Simulation summary

Within PET-OMat-S+D3(BJ) (machine-learned potential), rhombohedral H3SBr [R3m] is found to have a volume of 15 Å³/atom. Within DFT (r2SCAN), tetragonal NaLi2AgHfS4 [P-42m] is found to have a volume of 25 Å³/atom. tetragonal BeCdSn2As4 [I-4] was studied in hybrid DFT (HSE06), where its volume equals 25 Å³/atom. Within LDA+SOC, trigonal MgSc2GeO6 [P-3m1] (ε_biax = -0.8% in the (0001) plane) is found to have a volume of 11 Å³/atom. Within optB88-vdW, cubic CdF2 is found to have a volume of 14 Å³/atom. In the lab, it shows a volume of 13.03 Å³/atom (diffraction). Within SCAN, orthorhombic AlNbO4 [Cmmm] (uniaxial strain ∥ [100]: -1.5%) is found to have a volume of 10 Å³/atom. Within DFT (PBEsol), tetragonal LaLi4Ag2 [I4/mmm] is found to have a volume of 19 Å³/atom. rhombohedral ScInAl2N4 [R3m] was studied in PET-OMat-S (machine-learned potential), where its volume equals 10 Å³/atom. cubic Sr2RuAlO6 [Fm-3m] (ε_biax = +0.5% in the (001) plane) was studied in hybrid DFT (HSE06) (remark: not the ground state), where its volume equals 11 Å³/atom. Within DFT (r2SCAN), hexagonal La2O3 [P-3m1] is found to have a volume of 16 Å³/atom. When La2O3 (Ia-3) is measured, the volume is 18.62 Å³/atom (diffraction). orthorhombic AlGa4N3O3 [Pmm2] was studied in MS0, where its volume equals 12 Å³/atom. MoSi2-type Ti2Pd [I4/mmm] was studied in DFT (r2SCAN), where its volume equals 16 Å³/atom. When it is measured, the volume is 16.00 Å³/atom (diffraction). tetragonal HfTi2In [P4/mmm] was studied in TM, where its volume equals 19 Å³/atom. Within DFT (r2SCAN), monoclinic Cu2ZnGeSe3Te [Cm] is found to have a volume of 23 Å³/atom. orthorhombic ZnGeO3 [Amm2] was studied in DFT (r2SCAN), where its volume equals 14 Å³/atom. Within DFT (r2SCAN), TlSiP [R3m] is found to have a volume of 25 Å³/atom. hexagonal LaZnSi [P-6m2] was studied in revTPSS, where its volume equals 22 Å³/atom. tetragonal K2CdGeS4 [I-4] was studied in rMS-RPBEl, where its volume equals 29 Å³/atom. tetragonal Cs5AuO2S [P4/mmm] was studied in DFT (LDA), where its volume equals 33 Å³/atom. Within GFN1-xTB (tight binding), rhombohedral GaAlP2 [R3m] is found to have a volume of 22 Å³/atom. Ga3PAs2 [P3m1] (+1% uniaxial strain along [0001]) was studied in GFN1-xTB (tight binding), where its volume equals 24 Å³/atom. Within DFT (LDA), VNi [P21/m] (+0.8% uniaxial strain along [010]) is found to have a volume of 11 Å³/atom. Within MS-B86bl, trigonal Zr3Pt2 [P-3m1] is found to have a volume of 21 Å³/atom. cubic Cr3IrN [Pm-3m] was studied in r2SCAN+rVV10 (remark: doubtful: the cells may be in different spin or electronic states, so their differences needn't come from the stated change), where its volume equals 11 Å³/atom.